When ZnTe:Li ([Li] = 10^18 cm⁻³, growth temperature 1000 °C, anion share 0) is calculated with VASP (PBEsol with hybrid band edges), the log₁₀(p/cm⁻³) is 17.11, the acceptor level EA is 0.0447 eV, the log₁₀ solid solubility (cm⁻³) is 21.08 and the supersaturation in energy terms is -0.646 eV.
We ran BEEF-vdW on Co₇Al₈ in P4/m, No. 83 and found that its E_form is -0.53 eV/atom.
We ran our DFT code (PBEsol) on Si: the Si(001) surface with 1 Cl, 1 Ge and 3 H added, structure a3fd1e and found that its energy relative to the starting structure is -3.58 eV.
When CdI in P2₁/m, No. 11 is calculated with r2SCAN+D4, the density ρ is 5.08 g/cm3.
We ran VASP (PBEsol) on carbon-doped GaP with a dopant concentration of 10^17.75 cm⁻³, annealed at 500 °C after growth at 1000 °C, an anion share of 0 and a hydrogen pressure of 10^−2 bar and found that its log₁₀(p/cm⁻³) is 17.68, its acceptor level EA is 0.0392 eV, its log10 of the compensating charge concentration in cm⁻³ is 12.58 and its supersaturation in energy terms is 0.295 eV.
When 10 µm of 2H-AlGa3N4, doped to 1e16 cm⁻³ is calculated with VASP (PBE), the reverse breakdown voltage VBR is 1660 V, the critical electric field strength Ecr is 2.67 MV/cm, the log10 tunnel current at BV is -3.00 A/cm² and the field at which the electron impact ionization coefficient reaches 10⁴ cm⁻¹ is 3.73 MV/cm.
We ran r2SCAN on Li₂PdO₃ in C2/m, No. 12 and found that its density ρ is 5.18 g/cm3, its energy above the lowest-energy combination of other phases is -82 meV/atom and its atomization energy per atom is 4.07 eV/atom.
We ran r2SCAN+rVV10 on TlSbO₂ in P2/c, No. 13 and found that its calculated bandgap is 1.24 eV.
We ran r2SCAN on MoTcAs in Pnma and found that its E_form is -0.06 eV/atom.
When RePt (1 0 1) in Pmma, No. 51 is calculated with PBE, the E_vac − EF is 4.65 eV.
When NpCdSn₂ in P4/mmm, No. 123 is calculated with r2SCAN, the density ρ is 9.72 g/cm3, the atomization energy per atom is 3.33 eV/atom and the N(EF) is 0.511 per eV per atom.
When LaPt₂B in P6₂22, No. 180 is calculated with r2SCAN+rVV10, the mean atomic volume is 17.5 Å³ per atom. Measurements on it find a volume of 17.38 Å³/atom (diffraction).
We ran Quantum ESPRESSO (PBE, equivalent core) on H2N–Si–Si(NH)–Br dimers at +1.5% strain and found that its N 1s binding energy shift is -0.30 eV.
When W₅Ge₃ in I4/mcm, No. 140 is calculated with r2SCAN, the net magnetization is 0.00 μB/atom.
When Th₂N₃H in P3m1, No. 156 is calculated with r2SCAN+rVV10, the density ρ is 9.93 g/cm3, the energy above the lowest-energy combination of other phases is 4 meV/atom and the atomization energy per atom is 6.46 eV/atom. Experiment gives Th2N3H (monoclinic) a density of 9.88 g/cm³ (powder, directly measured, not X-ray).
We ran r2SCAN on HfO2: monoclinic HfO2 with 1 Ag, 1 F and 1 H added, in charge state +2, structure 614fd1 and found that its energy relative to the starting structure is -0.11 eV.
When YPt3Ge in P4mm is calculated with r2SCAN, the density ρ is 13.29 g/cm3, the energy above the lowest-energy combination of other phases is -1 meV/atom, the atomization energy per atom is 5.99 eV/atom and the N(EF) is 0.39 per eV per atom.
We ran r2SCAN on Al2O3: α-Al2O3 with 2 N added and 1 O removed, in charge state −2, structure 3e5bd8 and found that its energy relative to the starting structure is -0.05 eV.
We ran VASP (PBE-D3) on SiO₂ (ATO, 310 K, 8 bar) (binary Xe/Kr, y_Xe = 20%) and found that its separation factor is 21.9.
When the C dopant in Al₂₄Ga₁₂N₃₆ is calculated with VASP (HSE06 on PBE+U geometries), the Et − Ev is 1.563 eV, the capture barrier for holes is 0.518 eV and the coefficient of radiative electron capture is 0.483 10⁻¹³ cm³/s.
We ran HSE06 on LiAc2TaO6 in R-3 and found that its calculated Eg (direct) is 5.88 eV.
We ran r2SCAN on LiAlGeO4 in Imma and found that its mean atomic volume is 9.1 Å³ per atom. In experiments on LiAlGeO4 (R-3), the volume is 11.98 Å³/atom (diffraction).
We ran a learned potential, on a structure that the potential relaxed and DFT didn't on Ti₆VS₈ in P2/m, No. 10 and found that its mean atomic volume of the structure optimised with a machine-learned potential and not with DFT is 15.55 Å³ per atom, its MLFF formation energy E_form of the MLFF-optimised structure without DFT re-optimisation is -1.494 eV/atom and its MLP-predicted formation energy with respect to competing phases for a structure relaxed by the MLP only, without DFT is 45 meV/atom.
We ran r2SCAN+rVV10 on BaHg₂CdS₄ in I222, No. 23 and found that its calculated bandgap is 1.70 eV.
We ran r2SCAN on KAu₃Sn₃ (0 1 2) in Pmmn, No. 59 and found that its E_vac − EF is 4.00 eV.
We ran PBE barriers and bonds in kinetic Monte Carlo on Al deposited on Al(100) at 235 K at a rate of 0.1 ML/s and found that its log10 of the island density in cm⁻² is 12.92 and its relative exposed seed area (1 ML deposited) is 3.03 %.
We ran r2SCAN on Be₇₁Cd in P6̄2m, No. 189 and found that its net magnetization is 0.00 μB/atom.
When Ba₂AgAu in Amm2, No. 38 is calculated with r2SCAN, the net magnetization is 0.00 μB/atom.
When BAs, doped with 10^19.34 cm⁻³ Be, grown at 875 °C with anion share 0 is calculated with our DFT code (r2SCAN), the log₁₀(p/cm⁻³) is 19.34, the acceptor level EA is 0.0464 eV, the log₁₀ solid solubility (cm⁻³) is 19.47 and the supersaturation in energy terms is -0.0603 eV.
When a Sb dopant on a Te site in Te₂O₃F₂ in P1̄, No. 2 is calculated with the study of a defect (r2SCAN+rVV10, against HSE06's band edges), the defect formation energy at mid-gap under the most favorable growth conditions is 0.45 eV.
When hBN with C on B(0,0) B(1,0) B(1,1) N(0,-1) N(0,0) N(1,1) and O on N(2,1) and Be on B(1,-1) at (+1, 0)% strain is calculated with our DFT code (PBE), the ZPL energy is 2.189 eV, the Huang–Rhys vibronic coupling parameter S is 0.852, the change in permanent dipole moment Δμ is 3.35 D and the triplet energy ET is 2.04 eV.
When the In knock-out event in GaAs at +2% lattice strain is calculated with VASP (LDA), the Ed is 9.82 eV, the Frenkel energy is 4.59 eV, the activation energy Ea for return to the lattice site is 0.286 eV and the relaxation volume Ω_rel of the pair is -1.60 Å³.